PET-OMat-S (machine-learned potential) predicts that MnN in I-4m2 (biaxial ε∥ = +0.75%, (001) plane) has a volume per atom of 10.0 Å³ per atom.
PET-OMat-S (machine-learned potential) gives TiW in Cmmm a volume per atom of 16.2 Å³ per atom.
LAK gives Mg3Sb2 in P-3m1 a volume per atom of 26.9 Å³ per atom. Experiment gives it a volume of 26.18 Å³/atom (diffraction).
PBE+D3(BJ) gives SnCdO2 in P4mm a volume per atom of 17.0 Å³ per atom.
GGA-PBE gives Li8ZrO6 in R-3 a volume per atom of 9.3 Å³ per atom.
RPBE predicts that Ni2GeSi in Pmn2_1 has a volume per atom of 13.3 Å³ per atom.
PBE+U predicts that Ba4TiCr3O12 in Cmmm has a volume per atom of 12.7 Å³ per atom.
GGA-PBEsol predicts that Pb2ZrTiO6 in I4mm (biaxial ε∥ = -2%, (100) plane) has a volume per atom of 13.0 Å³ per atom.
PET-OMat-S (machine-learned potential) predicts that InGa2AlP4 in P-4m2 (uniaxially strained by +3% along [001]) has a volume per atom of 22.4 Å³ per atom.
GGA-PBE gives TmFeSi3 in Cmmm a volume per atom of 16.3 Å³ per atom.
SevenNet-l3i5 (machine-learned potential) gives SrHg2Si2 in Imm2 (biaxial ε∥ = +2.4%, (001) plane) a volume per atom of 23.9 Å³ per atom.
PET-MAD-S 1.6 (machine-learned potential) gives MgLa2BiO6 in R-3 (at p = 12 GPa) a volume per atom of 12.8 Å³ per atom.
EAM (force field) gives NiCu2Al2 in R3m (remark: doubtful: it relaxed to a cell whose proportions differ from the given one's by over 8%) a volume per atom of 13.7 Å³ per atom.
GGA-PBEsol predicts that HfSnSe4 in Cmmm has a volume per atom of 26.3 Å³ per atom.
GGA-PBE gives GeSi5C5Sn in R3 (biaxial ε∥ = +2%, (0001) plane) a volume per atom of 13.3 Å³ per atom.
GGA-PBEsol gives Lu2Si2O7 in Fd-3m (+1% uniaxial strain along [110]) a volume per atom of 9.9 Å³ per atom. Experiment gives unstrained Lu2Si2O7 (C2/m) a volume of 12.51 Å³/atom (293 K, diffraction).
GGA-PBEsol gives L10 NiFe in P4/mmm a volume per atom of 10.8 Å³ per atom. As measured, NiFe (P4/mmm) has a volume of 11.49 Å³/atom (diffraction).
GGA-PBE gives Ti4MoN5 in R-3m (biaxial ε∥ = +1%, (0001) plane) a volume per atom of 9.8 Å³ per atom.
MACE-MPA-0 (machine-learned potential) predicts that KLiTa2O6 in R32 has a volume per atom of 12.4 Å³ per atom.
GGA-PBE predicts that AlB3P4 in P-43m (+1.5% uniaxial strain along [111]) has a volume per atom of 14.1 Å³ per atom.
GGA-PBEsol predicts that Al2SiO5 in C2/c has a volume per atom of 8.5 Å³ per atom. In the lab, Al2SiO5 (P-1) shows a volume of 9.14 Å³/atom (diffraction).
PET-MAD-S 1.6 (machine-learned potential) gives Al3PAs2 in P3m1 a volume per atom of 22.1 Å³ per atom.
PBE+D3(BJ) predicts that CdSnO3 in R32 (biaxial ε∥ = -1.5%, (0001) plane) has a volume per atom of 13.2 Å³ per atom.
GGA-PBE predicts that Mg4SiGe in R-3m (biaxial ε∥ = -0.8%, (0001) plane) has a volume per atom of 21.4 Å³ per atom.
PBE+D3(BJ) gives GaB5N4Sb2 in Amm2 a volume per atom of 12.6 Å³ per atom.
GGA-PBE predicts that GeWO5 in Pmma (+1.5% uniaxial strain along [100]) has a volume per atom of 11.2 Å³ per atom.
PET-MAD-S 1.6 (machine-learned potential) predicts that RuRh in C2/m (biaxial ε∥ = +1.6%, (100) plane) has a volume per atom of 13.9 Å³ per atom.
GGA-PBEsol gives Zn2SSe in Ima2 a volume per atom of 20.8 Å³ per atom.
DFT-LDA predicts that GaAl2Sb3 in I-4m2 has a volume per atom of 28.2 Å³ per atom.
PET-OMat-S (machine-learned potential) predicts that NaAuTe in P6_3/mmc has a volume per atom of 27.9 Å³ per atom. When NaAuTe (P63/mmc) is measured, the volume is 25.54 Å³/atom (diffraction).
PET-OMat-S+D3(BJ) (machine-learned potential) gives AlGa2N3 in P-3m1 a volume per atom of 9.1 Å³ per atom.
PET-OMat-S (machine-learned potential) gives BaSrTa2O6 in Amm2 (at 4 GPa) a volume per atom of 13.4 Å³ per atom.